DFT results

Calculations on tetragonal LiZn2ScO4 [I-42m] with r2SCAN meta-GGA yield an orientationally averaged effective hole mass (harmonic average) of 2.676 m_0. With PET-OMAD-S+D3(BJ) (machine-learned potential), we obtain for As2Sb2S3Se3 [R3m] (remark: without LO-TO splitting) a highest-frequency Γ mode without LO–TO splitting of 293 cm^-1. Calculations on orthorhombic sulphur dioxide [P2_12_12_1] (at p = 4 GPa) with vdW-DF-C09 yield a theoretical minimum direct energy gap of 2.209 eV. Calculations on β-cristobalite-type GeO2 [I-42d] (+1.2% uniaxial strain along [001]) with mBJ yield a theoretical band gap of 6.51 eV. Experiment gives unstrained GeO2 (rutile, P42/mnm) a band gap of 4.68 eV. With SCAN+rVV10, we obtain for BiSb3Te6 [Cm] a theoretical band gap of 0.29 eV. In experiments on BiSb3Te6 (alloy, R-3m), the band gap is 0.17 eV (FTIR absorption edge). Calculations on rhombohedral Hf2CdC [R3m] with PET-OMAD-S (machine-learned potential) yield a Hill-averaged shear modulus GH of 54.85 GPa, an isotropic Young's modulus in the Voigt–Reuss–Hill (VRH) scheme of 141.2 GPa, an elastic constant C11 of 220.2 GPa, an elastic constant C12 of 82.25 GPa, an elastic constant C13 of 57.63 GPa and an elastic constant C33 of 170.9 GPa. With LAK, we obtain for monoclinic AcLaTl2Se2S2 [P2/m] (remark: doubtful: it includes the strain energy of another functional's geometry) an enthalpy of formation of -1.75 eV/atom. With GGA-PBEsol, we obtain for monoclinic ordered GaP0.5As0.5 [P2_1/m] a Hill-averaged shear modulus GH of 46.27 GPa, an isotropic Young's modulus in the Voigt–Reuss–Hill (VRH) scheme of 114.1 GPa, a Hill-averaged Poisson ratio of 0.233, a Vickers hardness (empirical model) of 6.987 GPa and a longitudinal sound speed in the polycrystalline material of 5.301 km s⁻¹. Calculations on Zr4AsC2S [P-6m2] with MACE-MPA-0 (machine-learned potential) (remark: without LO-TO splitting) yield a highest-frequency Γ mode without LO–TO splitting of 436 cm^-1. With HISS, we obtain for BaPdGe3 [Fmm2] a theoretical band gap of 0.00 eV. Calculations on ZrGeO4 [Cmmm] (+1.5% biaxial strain in the (001) plane) with HSE06 hybrid DFT yield a theoretical band gap of 3.08 eV. Calculations on NiAs-type niobium monosulfide (+1.5% biaxial strain parallel to (10-10)) with LAK yield an atomic volume of 16.7 Å³/atom. Measurements on unstrained NbS (P63/mmc) find a volume of 15.42 Å³/atom (diffraction).